| Compound | Space group | Case | experiment | Theory | Remark | Result |
|---|---|---|---|---|---|---|
| rhombohedral ScVAs2 | R-3m, No. 166 | - | - | PET-OMat-S (machine-learned potential) | - | compression modulus 91 GPa |
| orthorhombic Hg4PbSiP4 | Amm2, No. 38 | - | - | DFT (PBEsol) | - | average volume per atom 23.2 A^3/atom |
| tetragonal FePd3 | P4/mmm, No. 123 | - | - | r2SCAN meta-GGA | not the ground state | average volume per atom 14.4 A^3/atom |
| orthorhombic HfZrTi2N4 | Cmmm, No. 65 | - | - | DFT (PBEsol) | - | electronic density of states near the Fermi level (within about 0.2 eV) 0.415 states/eV per atom |
| rhombohedral In7Te10 | R32, No. 155 | -1.2% biaxial strain in the (11-20) plane | - | PET-MAD-S 1.6 (machine-learned potential) | - | energy difference ΔE with respect to the unstrained lattice 1.305 meV/atom; half-trace of the in-plane stress tensor (compression negative) -0.481 GPa |
| trigonal GaAlN2 | P3m1, No. 156 | - | - | DFT (PBE) | doubtful: it includes the strain energy of another functional's geometry | energy relative to the Pm ordering 4.852 meV/atom |
| MgTiO3 | R-3c | - | MgTiO3 (R-3): volume 10.25 Å³/atom (diffraction) | SevenNet-0 (machine-learned potential) | - | average volume per atom 10.5 A^3/atom |
| GaB3N3P | P3m1 | - | - | GFN1-xTB (tight binding) | - | computed energy gap 0.00 eV |